DFT results

Compound; Space group; System; Functional; Volume [Å³ per atom]; expt.
LiCa2Cd2Tl; Cmcm, No. 63; -; r2SCAN; 25; -
RbPaSe3; P63cm, No. 185; spin polarization neglected; r2SCAN+rVV10; 34; -
ZrTiNbAs; I-4, No. 82; -; r2SCAN; 18; -
PbBiOSF; Pnma; -; r2SCAN+rVV10; 19; -
CsBi2F7; Fd-3m; no spin; r2SCAN; 19; -
Ir3Si; Pnma; -; r2SCAN; 14; -
SrCaSbH; Cmcm, No. 63; -; HSE06; 26; -
TiFe5Si4; I4/mmm; -; r2SCAN; 11; -
NdP3O9·3H2O; P-6, No. 174; -; r2SCAN+rVV10; 10; -
tantalum(II) oxide; Pm-3m, No. 221; -; r2SCAN; 12; TaO (Fm-3m): volume 10.81 Å³/atom (diffraction)
PtCOCl2; P-1, No. 2; -; r2SCAN+rVV10; 21; PtCOCl2 (P42/m): volume 22.04 Å³/atom (diffraction)
YSc5Al2; Amm2, No. 38; -; PBE; 23; -
PrPd4Zn2; I4/mmm, No. 139; -; r2SCAN; 17; -
BeGa2S4; Pnma; -; r2SCANh; 19; -
Nb4Ni2N; Fd-3m; -; r2SCAN; 14; -
NaLiO; P4/nmm, No. 129; -; r2SCAN; 10; -
TlV(SO4)2; C2/m, No. 12; -; r2SCAN; 15; -
CsHg2F3; P4/mmm, No. 123; -; r2SCAN; 23; -
AgCuSe; Cmcm; -; r2SCAN+rVV10; 19; AgCuSe (Pmmn): volume 17.57 Å³/atom (diffraction)
Hg-1201; P4/mmm, No. 123; -; r2SCAN; 18; -
yttrium hafnate; P21, No. 4; -; r2SCAN; 13; -
GdIr2; Fd-3m; -; r2SCAN; 18; volume 17.93 Å³/atom (diffraction)
FrBaBiO4; I4mm, No. 107; -; r2SCAN; 19; -
PbMn2O3; C2/c; -; r2SCAN+U; 17; -
LiAlSiS4; I-4; -; HSEsol; 20; -
La2ZnNiO5; Ima2, No. 46; -; r2SCAN+U; 14; -
copper(II) orthovanadate; P-1, No. 2; -; r2SCAN; 11; volume 11.98 Å³/atom (diffraction)
MnHfN2; P3m1, No. 156; -; r2SCAN; 12; -
Sc2Zr5O13; P1; -; PBE; 12; -
NaLi2YSb2; P63/mmc; -; HSE06; 25; -
LiBa2ReN4; P21/m, No. 11; -; r2SCAN; 17; -
Li3V2O5; P-1; -; r2SCAN+U; 9; -